compound, symmetry, case, measured, theory, remark, result
zinc-blende HgSe (110), "F-43m, no. 216", 6.6 Å film, -, PBE+D3(BJ), doubtful: it includes the strain energy of another functional's geometry, specific surface energy 0.33 J/m²
NaGaH4, "Cmcm, no. 63", -, "a = 7.024, b = 6.458, c = 7.046 Å (diffraction, on the paper's own axes)", DFT-PBEsol, -, lattice parameter a 6.902 Å; unit-cell edge length b 6.271 Å; unit-cell edge length c 7.051 Å
willemite-II Si3N4, I-43d, "neutral N vacancy, 28-atom cell", -, PBEsol+D3(BJ), -, net μ_spin per cell 1 μ_B; maximum site-projected spin moment 0.192 μ_B
MnCl2, Ccce, "neutral Mn vacancy, 24-atom cell, Mn-rich", -, r2SCAN+rVV10, doubtful: it includes the strain energy of another functional's geometry, formation energy E_f 4.93 eV